DFT results

formula & space group & system & theory & remark & result & observed \\
\hline
2H-molybdenum(IV) telluride & - & - & PBEsol on HSE06 bands + SOC & doubtful & spherically averaged electron mobility μ$_{n}$ (300 K) 148.3 cm²/(V s); electron mobility μ$_{e}$ in the c direction at 300 K 156.4 cm²/(V s); μ$_{e}$ along the stress axis at 300 K 156.4 cm²/(V s) & - \\
ScGaAl$_{2}$N$_{4}$ & Pm & external pressure of 4 GPa & PBEsol on HSE06 bands + SOC & - & spherically averaged electron mobility μ$_{n}$ (300 K) 496.6 cm²/(V s) & - \\
2H-tungsten(IV) selenide & - & shear strain of +3.6% between the [11$\bar{2}$0] and [0001] directions & PBEsol on HSE06 bands + SOC & doubtful & spherically averaged electron mobility μ$_{n}$ (300 K) 205.1 cm²/(V s) & unstrained WSe2 (P63/mmc): electron mobility = 100 cm²/(V s) \\
YScInN$_{3}$ & Imm2 & biaxially strained by -1% in the (001) plane & PBEsol on HSE06 bands + SOC & - & spherically averaged electron mobility μ$_{n}$ (300 K) 245.2 cm²/(V s); 300 K electron mobility averaged within the strain plane 172.6 cm²/(V s); out-of-plane component of the electron mobility μ$_{n}$ under in-plane strain (300 K) 390.3 cm²/(V s) & - \\
MgZrN$_{2}$ & R$\bar{3}$m & - & PBEsol on HSE06 bands + SOC & - & spherically averaged electron mobility μ$_{n}$ (300 K) 281.8 cm²/(V s); electron mobility in the ab plane at 300 K 286.9 cm²/(V s); electron mobility μ$_{e}$ in the c direction at 300 K 271.4 cm²/(V s); 300 K electron mobility averaged within the strain plane 286.9 cm²/(V s); out-of-plane component of the electron mobility μ$_{n}$ under in-plane strain (300 K) 271.4 cm²/(V s) & - \\
Ga$_{3}$AlP$_{4}$ & P$\bar{4}$m2 & - & PBEsol on HSE06 bands + SOC & doubtful & spherically averaged electron mobility μ$_{n}$ (300 K) 248.7 cm²/(V s); electron mobility in the ab plane at 300 K 254.2 cm²/(V s); 300 K electron mobility averaged within the strain plane 254.2 cm²/(V s); isotropically averaged hole mobility (T = 300 K) 188.2 cm²/(V s); μ$_{h}$ (⊥ c, 300 K) 189.0 cm²/(V s); hole mobility μ$_{h}$ along [001] at 300 K 186.7 cm²/(V s) & - \\
GaSb (gallium(III) antimonide) & - & shear strain of +1.5% between the [110] and [001] directions & PBEsol on HSE06 bands + SOC & - & spherically averaged electron mobility μ$_{n}$ (300 K) 45320 cm²/(V s); isotropically averaged hole mobility (T = 300 K) 1682 cm²/(V s) & unstrained GaSb (ZnS type, F-43m): electron mobility = 4000 cm²/(V s); unstrained GaSb (zinc blende, F-43m): hole mobility = 680 cm²/(V s) \\
GeC (germanium carbide) & P$\bar{6}$m2 & biaxially strained by -3% in the (0001) plane & PBEsol on HSE06 bands + SOC & - & spherically averaged electron mobility μ$_{n}$ (300 K) 894.4 cm²/(V s); 300 K electron mobility averaged within the strain plane 767.3 cm²/(V s); out-of-plane component of the electron mobility μ$_{n}$ under in-plane strain (300 K) 1149 cm²/(V s); isotropically averaged hole mobility (T = 300 K) 257.9 cm²/(V s); ⟨μ$_{h}$⟩ in the strained plane (300 K) 384.4 cm²/(V s); hole mobility μ$_{⊥}$ at 300 K (perpendicular to the strain plane) 4.890 cm²/(V s) & - \\
InAl$_{3}$As$_{4}$ & Amm2 & - & PBEsol on HSE06 bands + SOC & - & spherically averaged electron mobility μ$_{n}$ (300 K) 395.4 cm²/(V s); isotropically averaged hole mobility (T = 300 K) 272.7 cm²/(V s) & - \\
Mg3ZnO4 & R-3m & - & PBEsol on HSE06 bands + SOC & - & spherically averaged electron mobility μ$_{n}$ (300 K) 193.6 cm²/(V s); electron mobility in the ab plane at 300 K 190.0 cm²/(V s); electron mobility μ$_{e}$ in the c direction at 300 K 200.7 cm²/(V s) & - \\
Sc3InN4 & Cmmm & +4.5% biaxial strain in the (001) plane & PBEsol on HSE06 bands + SOC & doubtful & spherically averaged electron mobility μ$_{n}$ (300 K) 247.3 cm²/(V s); 300 K electron mobility averaged within the strain plane 198.9 cm²/(V s); out-of-plane component of the electron mobility μ$_{n}$ under in-plane strain (300 K) 344.2 cm²/(V s); isotropically averaged hole mobility (T = 300 K) 145.9 cm²/(V s); ⟨μ$_{h}$⟩ in the strained plane (300 K) 73.44 cm²/(V s); hole mobility μ$_{⊥}$ at 300 K (perpendicular to the strain plane) 290.9 cm²/(V s) & - \\
GaBAs2 & R3m & +1% biaxial strain in the (10-10) plane & PBEsol on HSE06 bands + SOC & doubtful: the result may have an error that comes from the set-up or the analysis & spherically averaged electron mobility μ$_{n}$ (300 K) 296.3 cm²/(V s); 300 K electron mobility averaged within the strain plane 341.2 cm²/(V s); out-of-plane component of the electron mobility μ$_{n}$ under in-plane strain (300 K) 206.7 cm²/(V s); isotropically averaged hole mobility (T = 300 K) 764.5 cm²/(V s); ⟨μ$_{h}$⟩ in the strained plane (300 K) 512.4 cm²/(V s); hole mobility μ$_{⊥}$ at 300 K (perpendicular to the strain plane) 1269 cm²/(V s) & - \\
wurtzite GaP & P63mc & -2.25% biaxial strain in the (11-20) plane & PBEsol on HSE06 bands + SOC & - & spherically averaged electron mobility μ$_{n}$ (300 K) 309.3 cm²/(V s); 300 K electron mobility averaged within the strain plane 117.6 cm²/(V s); out-of-plane component of the electron mobility μ$_{n}$ under in-plane strain (300 K) 692.6 cm²/(V s); isotropically averaged hole mobility (T = 300 K) 463.4 cm²/(V s); ⟨μ$_{h}$⟩ in the strained plane (300 K) 574.6 cm²/(V s); hole mobility μ$_{⊥}$ at 300 K (perpendicular to the strain plane) 241.2 cm²/(V s) & unstrained GaP (F-43m): electron mobility = 200 cm²/(V s); unstrained GaP (zincblende, F-43m): hole mobility = 150 cm²/(V s) (300 K) \\
InGa2P3 & I-4m2 & -1.5% biaxial strain in the (001) plane & PBEsol on HSE06 bands + SOC & - & spherically averaged electron mobility μ$_{n}$ (300 K) 296.1 cm²/(V s); 300 K electron mobility averaged within the strain plane 247.8 cm²/(V s); out-of-plane component of the electron mobility μ$_{n}$ under in-plane strain (300 K) 392.7 cm²/(V s); isotropically averaged hole mobility (T = 300 K) 351.6 cm²/(V s); ⟨μ$_{h}$⟩ in the strained plane (300 K) 365.5 cm²/(V s); hole mobility μ$_{⊥}$ at 300 K (perpendicular to the strain plane) 323.8 cm²/(V s) & - \\
AlBN$_{2}$ & P3m1 & shear strain of +4.5% between the [11$\bar{2}$0] and [1$\bar{1}$00] directions & PBEsol on HSE06 bands + SOC & - & spherically averaged electron mobility μ$_{n}$ (300 K) 107.8 cm²/(V s) & - \\
B$_{3}$P$_{2}$Sb & P3m1 & biaxially strained by -1.5% in the (0001) plane & PBEsol on HSE06 bands + SOC & - & spherically averaged electron mobility μ$_{n}$ (300 K) 617.5 cm²/(V s); 300 K electron mobility averaged within the strain plane 566.9 cm²/(V s); out-of-plane component of the electron mobility μ$_{n}$ under in-plane strain (300 K) 718.5 cm²/(V s); isotropically averaged hole mobility (T = 300 K) 1662 cm²/(V s); ⟨μ$_{h}$⟩ in the strained plane (300 K) 2235 cm²/(V s); hole mobility μ$_{⊥}$ at 300 K (perpendicular to the strain plane) 514.5 cm²/(V s) & - \\
MgAg$_{2}$SiS$_{4}$ & P$\bar{4}$2m & - & PBEsol on HSE06 bands + SOC & - & spherically averaged electron mobility μ$_{n}$ (300 K) 173.2 cm²/(V s); electron mobility in the ab plane at 300 K 162.2 cm²/(V s); electron mobility μ$_{e}$ in the c direction at 300 K 195.0 cm²/(V s); isotropically averaged hole mobility (T = 300 K) 30.28 cm²/(V s); μ$_{h}$ (⊥ c, 300 K) 35.73 cm²/(V s); hole mobility μ$_{h}$ along [001] at 300 K 19.38 cm²/(V s) & - \\
zinc-blende CdTe & F-43m & - & PBEsol on HSE06 bands + SOC & - & spherically averaged electron mobility μ$_{n}$ (300 K) 1179 cm²/(V s); 300 K electron mobility averaged within the strain plane 1179 cm²/(V s); out-of-plane component of the electron mobility μ$_{n}$ under in-plane strain (300 K) 1179 cm²/(V s); isotropically averaged hole mobility (T = 300 K) 87.20 cm²/(V s); ⟨μ$_{h}$⟩ in the strained plane (300 K) 87.20 cm²/(V s); hole mobility μ$_{⊥}$ at 300 K (perpendicular to the strain plane) 87.20 cm²/(V s) & electron mobility = 1050 cm²/(V s) (295 K), hole mobility = 100 cm²/(V s) (maximum value) \\
NaS (disodium disulfide) & P$\bar{6}$m2 & - & PBEsol on HSE06 bands + SOC & - & spherically averaged electron mobility μ$_{n}$ (300 K) 32.16 cm²/(V s); electron mobility in the ab plane at 300 K 11.61 cm²/(V s); electron mobility μ$_{e}$ in the c direction at 300 K 73.25 cm²/(V s) & - \\
AlN (aluminium nitride) & - & biaxially strained by -2.4% in the (11$\bar{2}$0) plane & PBEsol on HSE06 bands + SOC & - & spherically averaged electron mobility μ$_{n}$ (300 K) 625.7 cm²/(V s); 300 K electron mobility averaged within the strain plane 553.5 cm²/(V s); out-of-plane component of the electron mobility μ$_{n}$ under in-plane strain (300 K) 770.0 cm²/(V s); isotropically averaged hole mobility (T = 300 K) 71.58 cm²/(V s); ⟨μ$_{h}$⟩ in the strained plane (300 K) 86.91 cm²/(V s); hole mobility μ$_{⊥}$ at 300 K (perpendicular to the strain plane) 40.92 cm²/(V s) & unstrained AlN (P63mc): electron mobility = 426 cm²/(V s); unstrained AlN (wurtzite, P63mc): hole mobility = 14 cm²/(V s) (highest value) \\
ZrSiC2 & Cm & - & PBEsol on HSE06 bands + SOC & doubtful & spherically averaged electron mobility μ$_{n}$ (300 K) 194.8 cm²/(V s); isotropically averaged hole mobility (T = 300 K) 26.66 cm²/(V s) & - \\
GaAl$_{2}$N$_{3}$ & Imm2 & - & PBEsol on HSE06 bands + SOC & - & spherically averaged electron mobility μ$_{n}$ (300 K) 466.6 cm²/(V s); isotropically averaged hole mobility (T = 300 K) 37.65 cm²/(V s) & - \\
SnZnS$_{2}$ & R3m & biaxially strained by +1.5% in the (0001) plane & PBEsol on HSE06 bands + SOC & doubtful & spherically averaged electron mobility μ$_{n}$ (300 K) 34.28 cm²/(V s); 300 K electron mobility averaged within the strain plane 42.25 cm²/(V s); out-of-plane component of the electron mobility μ$_{n}$ under in-plane strain (300 K) 18.36 cm²/(V s); isotropically averaged hole mobility (T = 300 K) 33.50 cm²/(V s); ⟨μ$_{h}$⟩ in the strained plane (300 K) 15.52 cm²/(V s); hole mobility μ$_{⊥}$ at 300 K (perpendicular to the strain plane) 69.46 cm²/(V s) & - \\
InGaZnO$_{4}$ (indium gallium zinc oxide) & R3m & - & PBEsol on HSE06 bands + SOC & - & spherically averaged electron mobility μ$_{n}$ (300 K) 331.9 cm²/(V s); electron mobility in the ab plane at 300 K 350.8 cm²/(V s); electron mobility μ$_{e}$ in the c direction at 300 K 294.0 cm²/(V s); 300 K electron mobility averaged within the strain plane 350.8 cm²/(V s); out-of-plane component of the electron mobility μ$_{n}$ under in-plane strain (300 K) 294.0 cm²/(V s) & InGaZnO4 (amorphous): electron mobility = 10 cm²/(V s) (Hall mobility, low-quality film (low laser fluence), annealed at 400 C), electron mobility = 2.5 cm²/(V s) (Hall mobility, low-quality film (low laser fluence), as deposited, 3-5e19 carriers per cm3), electron mobility = 20.8 cm²/(V s) (7.7e+19 carriers per cm³, 298 K, Hall mobility, n-type, nominal target composition, film Zn content differs, van der Pauw) \\